First-principles data

Task: estimate the GFN1-xTB (tight binding) result for a two-dimensional (2D) nanosheet of WMoS2Se2 (remark: without LO-TO splitting).
Answer: ω_max(Γ) 399 1/cm

Task: estimate the PBE+D3(BJ) result for Al2NP in P-6m2, no. 187 (remark: doubtful: the cell is unstable against strain in DFT).
Answer: single-crystal elastic constant C11 156.8 GPa, single-crystal elastic constant C12 238.8 GPa, single-crystal elastic constant C13 32.30 GPa, single-crystal elastic constant C33 61.61 GPa and single-crystal elastic constant C44 11.77 GPa

Task: estimate the SCAN result for lead palladium oxide (PbPd2O3) in Cmmm, no. 65 (under 8 GPa pressure).
Answer: average DOS within approximately ±0.2 eV of the Fermi level 0.524 states/eV per atom

Q: What does PET-OMat-S (machine-learned potential) give for intermetallic NiCuAl in F-43m, no. 216 (remark: without LO-TO splitting)?
A: The ω_max(Γ) is 294 1/cm.

Q: What does PBE give for barium strontium chloride (BaSrCl4) in P4/mmm, no. 123 (remark: doubtful)?
A: The electron effective mass m* is 0.74 m₀.

Task: estimate the PBEsol result for cubic perovskite PbTiO3 (under 8 GPa pressure).
Answer: volume 11.6 Å3/atom
In the lab, PbTiO3 (P4mm) at ambient pressure shows a volume of 12.68 Å³/atom (298 K, diffraction).

Q: What does PBE0@PBE give for indium gallium aluminum oxide (InGa2AlO6) in R3, no. 146 (biaxial ε_∥ = -1%, (0001) plane)?
A: The calculated energy gap is 4.87 eV.

Q: What does MACE-MPA-0 (machine-learned potential) give for tin tungsten oxide (SnWO5) in I4mm, no. 107?
A: The volume is 19.4 Å3/atom.